With PBE+D3(BJ), we obtain for a 2D form of 4Hc-tantalum diselenide (2 layers thick) a cleavage energy E_cl of 0.58 J m⁻².
Calculations on AlGaN4ScY (space group Pm) with LDA yield a ΔE_f of -1.50 eV atom⁻¹.
With r2SCAN, we obtain for a (100)-oriented surface of D022 zirconium trialuminide (space group I4/mmm) (7.9 Å slab) an electron work function of 4.25 eV. Experimentally, ZrAl3 (phase not stated) has a work function of 3.31 eV (1400 K, approximate).
With PET-OMat-S (machine-learned potential), we obtain for Ge2Si3Sn (space group P3m1) a G_H of 42.82 GPa, a VRH Young's modulus of 104.7 GPa, a single-crystal elastic constant C11 of 123.7 GPa, a single-crystal elastic constant C12 of 33.05 GPa, a single-crystal elastic constant C13 of 28.93 GPa and a single-crystal elastic constant C33 of 136.4 GPa.
With HSE06, we obtain for a (110)-oriented surface of N3Sc2Y (space group I4/mmm) (4.6 Å slab) a conduction band minimum below the vacuum level of 2.01 eV.
Calculations on Ta2O5 (space group Pmmn) with r²SCAN+rVV10 (remark: doubtful: it includes the strain energy of another functional's geometry) yield a ΔE_f of -3.13 eV atom⁻¹. Experimentally, Ta2O5 (phase not stated) has a formation enthalpy of -2090 kJ/mol (298 K).
With PBE0@PBE, we obtain for a 2D form of BiS4SbSn (space group R3m) (number of layers: 1) a calculated E_gap of 1.59 eV.
With rev-vdW-DF2, we obtain for a 2D form of ordered NiCl1.5Br0.5 (space group C2/m) (number of layers: 1) a cleavage energy E_cl of 0.23 J m⁻².
With HSE06, we obtain for a (100)-oriented surface of ZrGeO4 (zirconium germanate) (space group I-4m2) (3.8 Å slab) a conduction band minimum below the vacuum level of 3.95 eV.
Calculations on Mg4CdO5 (space group I4/m) with PBEsol+U yield a calculated widest gap in the density of states around E_F of 2.185 eV and a calculated ε(lowest unoccupied) − ε(highest occupied) of 2.185 eV.
Calculations on a neutral Mo antisite on the W site in a sheet of Mo2S6W (periodic cell with 36 atoms) with PBEsol yield an E_vac − E_VBM of 5.92 eV.
Calculations on a 2D form of As2Se3 (arsenic triselenide) (space group R-3m) (number of layers: 1) with PBE+D3(BJ) yield a conduction band minimum below the vacuum level of 4.54 eV.
Calculations on wurtzite cadmium telluride with PBE0@PBE yield a calculated lowest direct band-gap energy E_dir of 2.025 eV. Experiment gives CdTe (P63mc) a band gap of 1.47 eV (film, UV-Vis absorption).
With GFN1-xTB (tight binding), we obtain for Co2IrNi4PtSi8 (space group Pm) (remark: doubtful: it relaxed to a cell whose proportions differ from the given one's by over 8%) a V/N of 13.9 Å³ per atom.
With PET-MAD-S 1.6 (machine-learned potential), we obtain for MoSiTi (space group Ima2) a G_H of 114.5 GPa, a VRH Young's modulus of 279.9 GPa and a Poisson's ratio (Voigt–Reuss–Hill average) of 0.223.
With LDA, we obtain for Pt replacing Ni in Cu3Ni2 (space group R-3m) (with 25% platinum) (remark: doubtful) a total spin moment m_s of the cell of 0.003 μB and a largest single-site spin moment (m_max) of 0.002 μB.
With r²SCAN+D3(BJ), we obtain for AsCdSe3 (space group R-3) a V/N of 25.7 Å³ per atom.
With r2SCAN, we obtain for ordered Mo3Ga0.5Al0.5 (space group Pm-3) an average DOS within approximately ±0.4 eV of the Fermi level of 0.409 states/eV per atom.
Calculations on Al2CoPt (space group P4/mmm) with LDA yield a net magnetic moment μ of 0.16 Bohr magnetons per atom.
With PBEsol+D3(BJ), we obtain for the (110) surface of Cu (space group Fm-3m) (5.1 Å film) an average DOS within approximately ±0.2 eV of the Fermi level of 0.349 states/eV per atom.
With PW91, we obtain for a neutral Zr antisite on the Hf site in Hf2NbO8Zr (space group Amm2) (periodic cell with 24 atoms) (remark: doubtful) an average DOS within approximately ±0.4 eV of the Fermi level of 0.304 states/eV per atom.
Calculations on a neutral O interstitial in BaTiO3 (space group Amm2) (under +2.4% of biaxial strain in the (001) plane, 30-atom cell) with r2SCAN yield a calculated widest gap in the density of states around E_F of 2.397 eV and a calculated ε(lowest unoccupied) − ε(highest occupied) of 2.397 eV. In the lab, undoped BaTiO3 (P4mm) shows a band gap of 3.3 eV.
Calculations on In replacing Sn (site 2 of 2) in HfO8Sn3 (space group P2/m) (1 of 6 replaced) with PBEsol yield a substitutional energy of 2.31 eV.
With PBE, we obtain for the (110) surface of chalcopyrite CuInSe2 (space group I-42d) (4.2 Å film) an E_vac − E_VBM of 5.30 eV. In the lab, CuInSe2 (I-42d) shows an ionisation energy of 5.65 eV (single crystal, (011) face, photoelectron spectroscopy).